First-principles data

tetradymite-type Sb2SeTe2 / rVV10 / V/N: 32.1 Å³ per atom [observed: volume 30.32 Å³/atom (302 K, diffraction)]
MgZn3Te4 (I-42m), -0.8% uniaxial strain along [110] / GGA-PBEsol / V/N: 29.2 Å³ per atom
Ag (Cmcm) / GGA-PBE / V/N: 18.8 Å³ per atom [observed: Ag (Fm-3m): volume 17.06 Å³/atom (diffraction)]
hexagonal VB2, under biaxial strain of -1% in the (0001) plane / MACE-MPA-0 (machine-learned potential) / V/N: 7.7 Å³ per atom [observed: unstrained VB2 (P6/mmm): volume 7.82 Å³/atom (diffraction)]
Au4Al5In3 (P-42m) / PET-OMat-S (machine-learned potential) / V/N: 20.7 Å³ per atom
PdAuAg6 (P4/mmm), -1% [001] uniaxial strain / r²SCAN / V/N: 17.0 Å³ per atom
Ta3W2C5 (I4/mmm), under biaxial strain of +0.8% in the (001) plane / GGA-PBE / V/N: 11.1 Å³ per atom
Ge8S3Se2Te3 (C2/m), P = 4.5 GPa / GGA-PBE / V/N: 21.6 Å³ per atom